DFT results

- gallium tantalate in Cmmm: DFT-PBEsol isotropic aggregate VS 3.557 km s⁻¹, Debye temperature ΘD from the average sound velocity 532.2 K
- MgTiRhIn in F-43m: PET-OMat-S+D3(BJ) (machine-learned potential) lowest ω_opt(Γ) (< 0 if imaginary) 162.7 cm-1, average κL at 300 K 5.499 W/(m·K), average κL at 300 K (isotopically pure) 5.544 W/(m·K)
- GeSn6C in P3m1: DFT-r2SCAN atomic volume 28.6 Å3/atom
- Sr3SSe2 in P-3m1: PET-MAD-S 1.6 (machine-learned potential) E_form -2.43 eV/atom
- AuSiAs in R3m: WC electron effective mass 0.16 mₑ
- In3AlP3Sb in Pmm2: vdW-DF2 lowest ω_opt(Γ) (< 0 if imaginary) 55.06 cm-1
- SrPd2Zn in R-3m: MACE-MPA-0 (machine-learned potential) Voigt–Reuss–Hill shear modulus 24.19 GPa, polycrystalline Young's modulus (Hill) 62.65 GPa, elastic stiffness coefficient c11 108.5 GPa, elastic stiffness coefficient c12 43.33 GPa, elastic stiffness coefficient c13 24.72 GPa, elastic stiffness coefficient c33 71.65 GPa
- Sr2ZnTe2F2 in P-4m2, +3.6% biaxial strain in the (100) plane: DFT-HSE06 calculated band gap 2.07 eV
- AlSnTe3 in P-31m, +2% biaxial strain in the (0001) plane: r2SCAN+rVV10 (remark: without LO-TO splitting) highest optical phonon frequency at Γ 262 cm-1
- Sc3SeTe2 in Immm: DFT-PBEsol bulk modulus B 74 GPa
- Rh2O3(II)-type gallium(III) oxide, +1% biaxial strain in the (100) plane: DFT-HSE06 calculated lowest direct bandgap 4.299 eV; vs experiment: unstrained Ga2O3 (β, monoclinic, C2/m): smallest direct gap 4.76 eV
- MgYAu4 in F-43m: r2SCAN+rVV10 calculated band gap 0.00 eV
- strontium carbonate in Imm2: AM05 (remark: doubtful: it includes the strain energy of another functional's geometry) E_form -2.25 eV/atom; vs experiment: SrCO3 (Pnma): formation enthalpy -1218.4 kJ/mol (298 K)
- NiSb2 in Pnnm: PET-OMat-S (machine-learned potential) atomic volume 21.5 Å3/atom; vs experiment: volume 19.00 Å³/atom (diffraction)
- Ta3Rh in Pm-3n: OFR2 electronic density of states near the Fermi level (within about 0.2 eV) 0.477 states/eV per atom
- Pd2PtTe3Se3 in R3: DFT-r2SCAN atomic volume 22.8 Å3/atom
- Pb2SeS3 in Fmm2: DFT-r2SCAN highest Γ-point phonon frequency of the simulation cell 477.3 cm-1
- Ti4PtCu in P4/mmm: EAM (force field) lowest ω_opt(Γ) (< 0 if imaginary) 90.36 cm-1
- Ti4AuSiC2 in P-6m2: PBEsol+DMFT maximum long-time d-shell magnetic moment in the paramagnetic phase 0.118 μ_B, largest instantaneous d-electron local moment 1.566 μ_B, effective mass enhancement 1.101
- NiCuAs in P4/nmm: SevenNet-l3i5 (machine-learned potential) (remark: doubtful: it relaxed to a cell whose proportions differ from the given one's by over 8%) bulk modulus B 133 GPa
- Ag2MnSnSe4 in I-42m, on the lattice of Ag2CdSnSe4: DFT-r2SCAN max. atomic spin moment ms 4.480 μ_B
- InGa3Te3S in P3m1, at 1.5 GPa: rVV10 (remark: without LO-TO splitting) highest optical phonon frequency at Γ 278 cm-1
- Hf3Nb5Ru4 in I4/mmm, -1% uniaxial strain along [001]: DFT-r2SCAN atomic volume 17.2 Å3/atom
- Pb2Zn3Se3Te2 in R3m: vdW-DF3-opt2 (remark: doubtful: it includes the strain energy of another functional's geometry) E_form -0.37 eV/atom